Simulation summary

SnPtS4 (space group P2/m)
functional: PBE+D3(BJ)
hole mass (harmonic mean over directions): 0.500 m_e

monoclinic ordered Ta0.5Nb1.5AsN (space group Cm, #8)
functional: GGA-PBE
remark: doubtful: it includes the strain energy of another functional's geometry
energy of formation: -0.65 eV/atom

monoclinic ordered Ba0.5Ca0.5TiO3 (space group Pm, #6)
functional: LDA
lattice constant a: 3.863 Å
lattice constant b: 5.510 Å
lattice constant c: 5.546 Å
density: 5.192 g/cm³
mean distance to the nearest neighbour: 2.016 Å
β of the conventional cell: 90.30 °

trigonal GaAlNAs (space group P3m1, #156)
functional: GGA-PBE
volume: 17.2 Å³/atom

hexagonal La2O3 (space group P-3m1, #164), (0001) in-plane biaxial strain of -1.6%
functional: GGA-PBE
remark: without LO-TO splitting
top optical phonon: 439 cm-1
experimental value: unstrained La2O3 (P-3m1): highest zone-centre phonon = 408 cm⁻¹ (single crystal, Raman spectroscopy)

tetragonal ordered Ge0.5Si0.5O2 (space group P-421m, #113)
functional: GW (G0W0@PBE)
calculated smallest direct gap: 4.992 eV

rhombohedral ordered Mg0.5Zn0.5O (space group R3m, #160), (0001) in-plane biaxial strain of -4.5%
functional: HSE06@PBE
calculated smallest direct gap: 3.398 eV
experimental value: Mg0.5Zn0.5O (alloy, P63mc): band gap = 4.5 eV (film)

cubic Te (space group Pm-3m, #221)
functional: LDA
density of states within about 0.2 eV of the Fermi level: 0.543 states/eV per atom
mean Fermi velocity: 16.17 10⁵ m/s

monoclinic Cu3In2AlO6 (space group C2/m, #12), (001) in-plane biaxial strain of +2%
functional: GGA-PBEsol
remark: doubtful
hole mass (harmonic mean over directions): 2.967 m_e

trigonal Al3B5N8 (space group P3m1, #156), 1 GPa
functional: PBE+D3(BJ)
volume: 9.5 Å³/atom

Gd2SiWO8 (space group I-4), at 8 GPa
functional: GGA-PBEsol
net moment: 1.17 μB/atom

hexagonal WHfTe4 (space group P-6m2, #187), 4 GPa
functional: rev-vdW-DF2
lattice constant a: 3.601 Å
lattice constant c: 13.47 Å
density: 9.575 g/cm³
mean distance to the nearest neighbour: 2.787 Å
mean distance from the Hf site to its 6 nearest neighbours: 2.836 Å

alpha-Si3N4 (space group P31c), -2.25% biaxial strain in the (0001) plane
functional: GFN1-xTB (tight binding)
mean electron mass: 1.07 m_e
experimental value: Si3N4 (amorphous): electron mass = 0.5 m_e (film, approximate value)

rhombohedral GaLu3O6 (space group R3, #146)
functional: MACE-MPA-0 (machine-learned potential)
energy of formation: -3.32 eV/atom

orthorhombic HfSi3O8 (space group Fmm2, #42)
functional: GGA-PBE
volume: 21.1 Å³/atom

Na2OsS4 (space group P-62m)
functional: SevenNet-l3i5 (machine-learned potential)
lowest optical phonon at the zone centre (negative if imaginary): -33.54 cm⁻¹